| crystal | space group | case | method | result | measured |
|---|---|---|---|---|---|
| WMoN2 | P-3m1 | - | DFT (PBE) | unit-cell edge length a 2.856 Å; lattice constant c 5.754 Å; mass per unit volume 12.57 g/cm3; avg. NN distance r_NN 2.186 Å; shortest Mo–neighbor distance in the first coordination shell 2.194 Å; maximum distance from Mo to its first-shell neighbors 2.194 Å | - |
| α-CuInSe2 | - | +2.4% [110] uniaxial strain | DFT (PBEsol) | unit-cell edge length a 5.836 Å; lattice constant c 11.42 Å; mass per unit volume 5.743 g/cm3; avg. NN distance r_NN 2.455 Å; shortest In–neighbor distance in the first coordination shell 2.620 Å; maximum distance from In to its first-shell neighbors 2.630 Å | unstrained CuInSe2 (chalcopyrite, I-42d): a = 5.784, c = 11.614 Å (300 K, slightly In-rich, X-ray powder diffraction), density 5.77 g/cm³ |
| ordered Hf0.5Zr0.5S2 | - | 2D slab, +3.6% uniaxial strain along the shortest lattice vector | DFT (PBE) | unit-cell edge length a 3.807 Å; lattice parameter b 6.317 Å; avg. NN distance r_NN 2.556 Å; geometric thickness (center to center of the outermost atoms) 2.845 Å; shortest S–neighbor distance in the first coordination shell 2.548 Å; maximum distance from S to its first-shell neighbors 2.596 Å | - |
| BN4Sc3 | Pm | under an applied pressure of 3 GPa | DFT (PBEsol) | unit-cell edge length a 4.530 Å; lattice parameter b 3.564 Å; lattice constant c 11.54 Å; mass per unit volume 3.597 g/cm3; avg. NN distance r_NN 1.832 Å; shortest B–neighbor distance in the first coordination shell 1.426 Å | - |
| BN | F-43m | at 1.5 GPa | DFT (PBE) | unit-cell edge length a 3.621 Å; mass per unit volume 3.473 g/cm3; avg. NN distance r_NN 1.568 Å; shortest N–neighbor distance in the first coordination shell 1.568 Å; maximum distance from N to its first-shell neighbors 1.568 Å; dilatation ΔV/V -0.399 % | BN (cubic (fcc), F-43m) at ambient pressure: a = 3.615 Å; BN (zincblende, F-43m) at ambient pressure: density 3.45 g/cm³ (298 K) |
| In2GaAlN4 (indium gallium aluminum nitride) | Cm | - | DFT (PBEsol) | unit-cell edge length a 11.13 Å; lattice parameter b 3.323 Å; lattice constant c 5.754 Å; mass per unit volume 6.057 g/cm3; avg. NN distance r_NN 1.963 Å; β angle of the conventional unit cell 99.96 ° | - |
| wolframite-type FeO4W | - | -2% [001] uniaxial strain | DFT (PBEsol) | unit-cell edge length a 4.679 Å; lattice parameter b 5.694 Å; lattice constant c 4.831 Å; mass per unit volume 7.837 g/cm3; avg. NN distance r_NN 1.892 Å; shortest W–neighbor distance in the first coordination shell 1.823 Å | FeO4W (P2/c): a = 4.742, b = 5.716, c = 4.971 Å (single crystal, 300 K, single-crystal XRD, on the paper's own axes); unstrained FeO4W (ferberite, monoclinic, P2/c): density 7.52 g/cm³ (X-ray) |
| CHfNTi | P4/mmm | +1% (001) biaxial strain | DFT (PBEsol) | unit-cell edge length a 3.138 Å; lattice constant c 4.438 Å; mass per unit volume 9.592 g/cm3; avg. NN distance r_NN 2.219 Å; shortest C–neighbor distance in the first coordination shell 2.219 Å; maximum distance from C to its first-shell neighbors 2.219 Å | - |